Calculated properties

[PET-OMat-S+D3(BJ) (machine-learned potential)] Al5Sb4Bi in R3m: volume = 29.7 Å³/atom
[PBE] TaIrSi2 in Pmn21, -1.5% biaxial strain in the (001) plane: volume = 14.3 Å³/atom
[LCBOP (force field)] cubic diamond (C): volume = 5.7 Å³/atom [experiment: volume 5.67 Å³/atom (303 K, diffraction)]
[PBEsol] PdTiGe2 in Pmm2: volume = 15.5 Å³/atom
[vdW-DF-cx] HgTe in F-43m: volume = 35.0 Å³/atom [experiment: volume 33.85 Å³/atom (diffraction)]
[r²SCAN] RuCo3NiSi10 in Cm, at a pressure of 12 GPa: volume = 12.3 Å³/atom
[PET-OMat-S (machine-learned potential)] Co2PtSi6 in Immm, biaxially strained by -0.75% in the (100) plane: volume = 13.8 Å³/atom
[PBEsol] AgInSe2 in P4/nmm, biaxially strained by +3% in the (001) plane: volume = 22.5 Å³/atom [experiment: unstrained AgInSe2 (I-42d): volume 27.00 Å³/atom (diffraction)]